First-principles data

Ni8RhFe3 (#12); MACE-MPA-0 (machine-learned potential); shear modulus (Hill average) 99.19 GPa; Young's modulus (Hill average) 257.0 GPa; Poisson's ratio (Hill average) 0.295; longitudinal speed of sound in a polycrystal 6.204 km/s; transverse speed of sound in a polycrystal 3.342 km/s; elastic Debye temperature 491.7 K
ZrSiS4 (#141); evGW0@r²SCAN; calculated smallest direct gap 2.935 eV
Bi3ScSb2Te9 (#156); SevenNet-l3i5+D3(BJ) (machine-learned potential); formation energy -0.37 eV/atom
GaNiMg (#107), cell parameters taken from MgPdGa; DFT (PBEsol); calculated band gap 0.00 eV
BiScMg2O6 (#146); MACE-MPA-0 (machine-learned potential); elastic constant C44 73.67 GPa; Poisson's ratio (Hill average) 0.281; longitudinal speed of sound in a polycrystal 6.590 km/s; transverse speed of sound in a polycrystal 3.639 km/s; elastic Debye temperature 526.8 K
MoAu3Ni (C2/c); PET-OMat-S (machine-learned potential); lowest optical phonon at the zone centre (negative if imaginary) -33.86 cm⁻¹
Cu2CaSe2 (#164), cell parameters taken from CaCu2S2; HSE12s; calculated smallest direct gap 2.584 eV; hole mass (harmonic mean over directions) 0.319 m_e
Pd2Ta3 (#139), (100) in-plane biaxial strain of +3%, no out-of-plane cell relaxation; DFT (r2SCAN); mean distance to the nearest neighbour 2.788 Å; shortest distance from Pd to its first shell of neighbours 2.755 Å; longest distance from Pd to its first shell of neighbours 3.387 Å
Ni5Ag3 (Cmmm); DFT (PBEsol); lowest optical phonon at the zone centre (negative if imaginary) 79.59 cm⁻¹
MgS (#136); DFT (LDA); calculated band gap 3.05 eV
Al3Ru2 (#139), +1.5% strain along [100], no Poisson relaxation; DFT (r2SCAN) (remark: doubtful: the average over energy may be far from the value at the Fermi level itself, and can even change the other way); density of states within about 0.2 eV of the Fermi level 0.231 states/eV per atom
PbSn4Se5 (#87), uniaxial strain ∥ [100]: +1.2%; DFT (r2SCAN); lattice constant c 6.047 Å; density 6.396 g/cm³; mean distance to the nearest neighbour 2.996 Å; shortest distance from Sn to its first shell of neighbours 2.978 Å; longest distance from Sn to its first shell of neighbours 3.068 Å; mean transverse strain -0.238 %
Ga4YLaCa2Si4 (#12); DFT (r2SCAN); formation energy -0.62 eV/atom
Mn4Pt3 (#146); AM05 (remark: not the ground state); density of states within about 0.2 eV of the Fermi level 0.884 states/eV per atom; spin polarisation near the Fermi level -2.95 %; largest spin moment on one atom 3.658 μB
AlIn4P4As (#119); MACE-MPA-0 (machine-learned potential); lowest optical phonon at the zone centre (negative if imaginary) 51.52 cm⁻¹
tellurite (TeO2), -1.5% (001) biaxial strain; MACE-MPA-0+D3(BJ) (machine-learned potential); volume 15.5 Å³/atom; vs lab value: unstrained TeO2 (Pbca): volume 15.36 Å³/atom (diffraction)